First-principles data

1. ordered Ba0.5Sr0.5ZrO3 [Pm, monoclinic]: PBE mean distance d_avg of the 6 nearest atoms from the Zr site 2.102 Å
2. cubic zirconium nitride: TPSS compression modulus 258 GPa [measured: bulk modulus = 248 GPa]
3. NaInF4 [R-3m]: PET-MAD-S 1.6 (machine-learned potential) C44 35.57 GPa, Poisson's ratio (Voigt–Reuss–Hill average) 0.318, longitudinal acoustic velocity (polycrystalline average) 4.798 km s⁻¹, S-wave velocity of the polycrystalline material 2.477 km s⁻¹, Debye temperature derived from elastic moduli 354.0 K
4. ordered GaTe0.5Se0.5 [P4/mmm, tetragonal]: PET-MAD-S 1.6 (machine-learned potential) (remark: without LO-TO splitting) ω_max(Γ) 122 cm^-1
5. ordered InTe0.125S0.375Se0.5 [P3m1, trigonal], -1% axial strain in the [1-100] direction: PBE+D3(BJ) mean atomic volume 29 A^3/atom
6. SnZnSSe [R3m, rhombohedral]: PBE calculated band-gap energy 0.5 eV
7. NiCu3Al4 [P4/mmm, tetragonal], (110) plane strained biaxially by +0.75%: PBE density of states within about 0.2 eV of the Fermi energy 0.236 states/eV per atom
8. Mg2TlGa [F-43m, cubic]: PBEsol density of states within about 0.2 eV of the Fermi energy 0.386 states/eV per atom
9. NiPt [R-3m, rhombohedral], magnetic ordering: ferromagnetic: PBEsol calculated band-gap energy 0.0 eV [measured: Pt0.5Ni0.5 (alloy, disordered fcc, Fm-3m): band gap = 0 eV (a metal, no gap)]
10. YScInN3 [I4mm, tetragonal], (100) plane strained biaxially by +2%: PET-OMAD-S (machine-learned potential) (remark: without LO-TO splitting) ω_max(Γ) 555 cm^-1
11. orthorhombic perovskite rubidium niobate, +1.2% axial strain in the [001] direction: PBE0 calculated E_g^dir 5.245 eV
12. lanthanum niobate [P-4m2, tetragonal]: MACE-MPA-0+D3(BJ) (machine-learned potential) mean atomic volume 12 A^3/atom [measured: LaNbO4 (C2/c): volume = 13.95 Å³/atom (diffraction)]